DFT results

Within HSE06+D3(BJ), Hf1 Ta1 Te6 Zr1 (#156) (remark: doubtful: it includes the strain energy of another functional's geometry) is found to have an energy of formation of -0.76 eV/atom.
Within rev-vdW-DF2, α-NO2 is found to have a hole mass (harmonic mean over directions) of 2.087 m_e and a median energy of the optical transitions of 5.112 eV.
ordered InGaTe1.5Se1.5 (#8) was studied in rev-vdW-DF2, where its energy of formation equals -0.36 eV/atom.
rutile WO2 (P = 1.5 GPa) was studied in HSE06, where its calculated band gap equals 0.00 eV.
Cd2Zn3Se5 (I-4m2) was studied in PBEsol+D3(BJ)+SOC (remark: doubtful: it includes the strain energy of another functional's geometry), where its energy of formation equals -0.53 eV/atom.
Au4 Ca2 Ga1 Zn3 (#115) (uniaxial strain ε = -1.5% along [110]) was studied in r2SCAN, where its energy relative to the unstrained cell equals 0.712 meV/atom and its uniaxial stress, positive in tension equals -0.786 GPa.
LaLuSc2Se6 (P3m1) was studied in PBEsol (remark: doubtful: the cell's symmetry or starting geometry may have kept it from a lower structure), where its hole mass (harmonic mean over directions) equals 0.268 m_e.
CsIBr (C2/m) (C2/m order with 100% unlike pairs) was studied in r2SCAN, where its volume equals 51.5 Å³/atom.
Co5 Ir1 Ta1 W1 (#38) was studied in SG4, where its calculated band gap equals 0.00 eV.
Within HSE06, Hf1 Se1 Ta1 Te3 (#6) (under biaxial strain of +2% in the (001) plane, other dimensions fixed) is found to have a density of states within about 0.2 eV of the Fermi level of 0.362 states/eV per atom.
Au6 In1 Sn1 (#187) was studied in LAK, where its density of states within about 0.2 eV of the Fermi level equals 0.315 states/eV per atom.
Within r2SCAN+rVV10, Hf1 S3 Se5 Sn3 (#156) is found to have a mean electron mass of 0.52 m_e.
Within PBEsol, Gd1 Ge2 Mn1 Ru1 (#119) (+1% isotropic strain within the (001) plane) is found to have a strain normal to the (001) plane of -0.913 %.
Within TPSSh, C2 Cl4 N3 Sb1 (#63) is found to have a calculated band gap of 2.20 eV.
Ni1 Si3 V1 (#10) (using the HfNiSi3 cell parameters) was studied in PBEsol, where its calculated band gap equals 0.00 eV.
Al1 C4 Cu1 N4 (#215) was studied in r2SCAN, where its mean electron mass equals 2.62 m_e.
Within WC, chalcopyrite AgAlSe2 (I-42d) is found to have a calculated smallest direct gap of 1.039 eV. Experimentally, it has a band gap of 2.55 eV.
Within GFN1-xTB (tight binding), Ge1 Ir8 (#139) (+2% isotropic strain within the (110) plane) is found to have a volume of 14.3 Å³/atom.
B2 C2 Lu1 (#127) was studied in optB88-vdW, where its density of states within about 0.2 eV of the Fermi level equals 0.164 states/eV per atom.
Within PBEsol, Bi1 Hg3 I3 (#6) (uniaxial strain ε = -3% along [010]) is found to have a volume of 38.6 Å³/atom.
Within r2SCAN, ordered In2Se0.5S0.5 (#38) is found to have a lattice constant a of 6.029 Å, a lattice constant b of 4.038 Å, a lattice constant c of 12.73 Å, a density of 6.111 g/cm³, a mean distance to the nearest neighbour of 2.824 Å and a shortest distance from In to its first shell of neighbours of 2.779 Å.
Within PBEsol, Ni1 Pd1 Pt5 Si2 (#119) is found to have a density of states within about 0.2 eV of the Fermi level of 0.664 states/eV per atom.
Within PBEsol, Fe2 Ni5 Pd4 Pt1 (#6) (+2.25% isotropic strain within the (001) plane) is found to have a lattice constant a of 5.382 Å, a lattice constant b of 3.693 Å, a lattice constant c of 8.167 Å, a density of 11.08 g/cm³, a mean distance to the nearest neighbour of 2.521 Å and a shortest distance from Pd to its first shell of neighbours of 2.545 Å.
Li2 Mn1 Se4 Si1 (#121) (+0.75% isotropic strain within the (001) plane) was studied in PBEsol, where its net moment equals 0.62 μB/atom.